Calculated properties

Task: estimate the r2SCAN result for Y₂AsP [R-3m, rhombohedral].
Answer: formation energy -1.84 eV per atom

Task: estimate the learned potential, on a structure that it relaxed and DFT didn't result for the (112) face of Nb₄ZnSi (niobium zinc silicide) [P4/mcc, tetragonal].
Answer: adsorption energy of CO by a learned potential, on a structure that it relaxed and DFT didn't -1.88 eV

Task: estimate the r2SCAN result for the (100) surface of Li2AgF4 [P21/c].
Answer: surface energy 0.35 J/m²

Q: What does r2SCAN+U give for Y₂Mo₄O₁₅ (yttrium molybdenum oxide) [P2₁/c, monoclinic]?
A: The net magnetic moment is 0.00 μB per atom.

Q: What does HSE06 give for a neutral missing O atom in Ag₃AsO₄ (silver(I) arsenate) [P-43n, cubic]?
A: The change of the net moment by a vacancy is 0.00 μB.

Q: What does r2SCAN give for intermetallic TaCo₃ [R-3m, rhombohedral]?
A: The formation energy is -0.08 eV per atom.

Task: estimate the r2SCAN, against HSE06's band edges result for Cl at an interstitial site in hexagonal lanthana.
Answer: defect's donor level, below the conduction-band bottom 3.65 eV, defect's acceptor level, above the valence-band top 2.14 eV and defect's deepest level, from the nearer band edge 2.14 eV

Q: What does r2SCAN give for BiScO₄ (bismuth scandium oxide) [P2/c, monoclinic]?
A: The change of the gap with temperature near 300 K at a fixed lattice, with r2SCAN's phonons is -0.742 meV/K.

Q: What does HSEsol give for CaY₂O₄ (calcium yttrium oxide) [Fd-3m, cubic]?
A: The theoretical least direct gap is 5.92 eV, the density is 4.35 g/cm³ and the energy above competing phases is 56 meV/atom.

Task: estimate the HSE06 result for bixbyite-type vanadium(III) oxide.
Answer: theoretical least direct gap 2.22 eV, density 4.83 g/cm³ and energy above competing phases -74 meV/atom
Experimentally, V2O3 (C2/c) has a band gap of 0.6 eV (at an unstated temperature). Experimentally, V2O3 (rhombohedral, R-3c) has a density of 4.82 g/cm³.

Task: estimate the r2SCAN result for a (221)-oriented intermetallic V₂TcOs surface [Fm-3m, cubic].
Answer: surface energy 3.30 J/m²

Q: What does r2SCAN give for the (210) face of WSi (tungsten silicide) [P2₁3, cubic]?
A: The surface energy is 2.53 J/m².

Task: estimate the r2SCAN result for Mg₄Ir₂B₃ (magnesium iridium boride) [C2/m, monoclinic].
Answer: density 6.68 g/cm³, energy above competing phases -19 meV/atom, cohesive energy 4.80 eV/atom and states at Fermi level 0.27 per eV per atom

Task: estimate the HSE06 result for Rb₃SbS₃ [P2₁3, cubic].
Answer: theoretical band gap 3.55 eV

Q: What does PBEsol give for HfTiC (hafnium titanium carbide) [C2/m, monoclinic]?
A: The density is 9.05 g/cm³, the energy above competing phases is 62 meV/atom and the states at Fermi level is 0.63 per eV per atom.

Task: estimate the r2SCAN+rVV10 result for BaMgPb11 [C2/m].
Answer: shear modulus 9 GPa and Young's modulus 24 GPa

Q: What does r2SCAN give for the (130) surface of BaErCuS3 [Cmcm] (remark: 4f levels left out)?
A: The ionization potential is 4.01 eV.

Task: estimate the r2SCAN+rVV10 result for Pb₆SiO₈ [F-43m, cubic].
Answer: bulk modulus 40 GPa

Q: What does r2SCAN give for the (100) surface of SrGdRh4 [F-43m]?
A: The surface energy is 1.51 J/m².

Task: estimate the r2SCAN result for Ca2Al2O5 [Ima2].
Answer: bulk modulus 155 GPa

Task: estimate the r2SCAN result for the (10-17) face of CdHfO₃ (cadmium hafnate) [R-3, rhombohedral].
Answer: surface energy 0.92 J/m²

Q: What does r2SCAN+rVV10 give for thortveitite-type indium disilicate?
A: The shear modulus is 69 GPa and the Young's modulus is 183 GPa.

Task: estimate the HSE06 result for La₂ReO₅ (lanthanum rhenium oxide) [I4/m, tetragonal].
Answer: theoretical least direct gap 2.18 eV, theoretical band gap with spin-orbit coupling 2.02 eV, density 7.55 g/cm³ and energy above competing phases -45 meV/atom

Q: What does LDA give for HfTa₃C₄ (hafnium tantalum carbide) [Pm-3m, cubic]?
A: The volume is 11.0 Å³ per atom.

Q: What does PBEsol give for Ti₄C₃ (titanium carbide) [C2/m, monoclinic]?
A: The net magnetic moment is 0.00 μB per atom.

Task: estimate the r2SCAN+U result for FeCr₄Sn₃P₈O₃₂ [Cm, monoclinic].
Answer: density 4.06 g/cm³, energy above competing phases 75 meV/atom and states at Fermi level 0.17 per eV per atom

Q: What does r2SCAN give for a (131)-oriented intermetallic Sc₂Ir₃Al surface [Cmmm, orthorhombic]?
A: The surface energy is 2.04 J/m².

Task: estimate the the study of a defect (r2SCAN, against HSE06's band edges) result for Ag at an interstitial site in stannite-type copper zinc tin sulfide.
Answer: defect's formation energy in mid-gap, under the growth that favours it 1.93 eV and interstitial's formation energy in mid-gap, from its element 1.93 eV

Q: What does r2SCAN give for SmAl3(BO3)4 [R32]?
A: The electronic permittivity by r2SCAN is 3.11.

Task: estimate the r2SCAN result for a (110)-oriented intermetallic TiGaAl₂ surface [I4/mmm, tetragonal].
Answer: work function 4.17 eV

Task: estimate the HSEsol result for Ba₂S₃ (barium sulfide) [I4₁md, tetragonal].
Answer: net magnetic moment 0.00 μB per atom

Task: estimate the r2SCAN+rVV10 result for SnGeS4 [I-4].
Answer: net magnetic moment 0.00 μB per atom